{"formula": "ordered CdS₀.₂Te₀.₈", "sg": "C2/m", "xc": "r2SCAN", "cell volume per atom [Å3/atom]": 26.9}
{"formula": "As₈Te₃", "sg": "R3̄m", "xc": "v2-sregTM", "remark": "doubtful: the k-mesh, or the interpolation on it, may be too coarse", "DOS near E_F (about ±0.4 eV) [states/eV per atom]": 0.188}
{"formula": "Li₃Sn", "sg": "Fm3̄m", "xc": "PET-OMat-S (machine-learned potential)", "cell volume per atom [Å3/atom]": 17.8}
{"formula": "Li₂SnP₂", "sg": "P3̄m1", "xc": "AM05", "DOS near E_F (about ±0.2 eV) [states/eV per atom]": 0.144}
{"formula": "montroydite (HgO)", "sg": "Pnma", "case": "+1.5% uniaxial strain along [100]", "xc": "r²SCAN+D3(BJ)", "cell volume per atom [Å3/atom]": 16.2, "measured": "unstrained HgO (Pnma): volume = 16.07 Å³/atom (diffraction)"}
{"formula": "Co₂MnNi₆", "sg": "C2/m", "xc": "PBEsol", "DOS near E_F (about ±0.2 eV) [states/eV per atom]": 1.243, "spin polarisation near the Fermi level [%]": -45.89, "largest local spin magnetic moment μ_spin [Bohr magnetons]": 2.892}
{"formula": "pyrochlore Lu₂Pt₂O₇", "xc": "HSE06", "calculated min. direct gap [eV]": 3.797, "median optical transition energy [eV]": 7.681}
{"formula": "ordered MoPtSe₃.₅Te₀.₅", "sg": "P3m1", "xc": "GFN1-xTB (tight binding)", "cell volume per atom [Å3/atom]": 19.1}
{"formula": "PtCoCu6", "sg": "P4/mmm", "case": "+2.4% biaxial strain in the (001) plane, other dimensions held", "xc": "LDA", "DOS near E_F (about ±0.2 eV) [states/eV per atom]": 0.821, "spin polarisation near the Fermi level [%]": -60.97, "largest local spin magnetic moment μ_spin [Bohr magnetons]": 1.431}
{"formula": "Sc₃WHf₃N₈", "sg": "R3̄m", "xc": "HSE06", "calculated band-gap energy [eV]": 0.00}
{"formula": "ordered Mg₀.₂₅Cd₀.₇₅S₀.₅Se₀.₅", "sg": "R3m", "case": "(0001) biaxial strain, ε = +3%", "xc": "PBEsol", "cell volume per atom [Å3/atom]": 21.2}
{"formula": "Ta7Mo", "sg": "P4/mmm", "case": "-1% biaxial strain in the (001) plane", "xc": "r2SCAN", "a-axis lattice constant [angstrom]": 4.595, "c [angstrom]": 6.659, "crystallographic density D_x [g/cc]": 16.09, "average nearest-neighbour interatomic distance [angstrom]": 2.826, "shortest bond length from Ta to its first coordination sphere [angstrom]": 2.814, "distance from tantalum to the furthest atom in its first coordination sphere [angstrom]": 3.411}
{"formula": "CO₂", "sg": "Pbcn", "case": "at p = 1 GPa", "xc": "rev-vdW-DF2", "calculated band-gap energy [eV]": 6.44}
{"formula": "LiAgCu₄Ga₂S₈", "sg": "Amm2", "case": "(010) biaxial strain, ε = -2%", "xc": "PBEsol+DMFT", "largest screened d-shell local moment in the paramagnetic phase [Bohr magnetons]": 0.039, "maximum equal-time d-shell moment [Bohr magnetons]": 0.484, "quasi-particle mass in units of the bare band mass": 1.027}
{"formula": "BaSrIrMg", "sg": "R3m", "case": "(0001) biaxial strain, ε = -1.2%", "xc": "PBEsol", "cell volume per atom [Å3/atom]": 35.1}
{"formula": "Pt3Se4Te2", "sg": "Cm", "case": "at 1.5 GPa", "xc": "r²SCAN+D3(BJ)", "DOS near E_F (about ±0.2 eV) [states/eV per atom]": 0.292}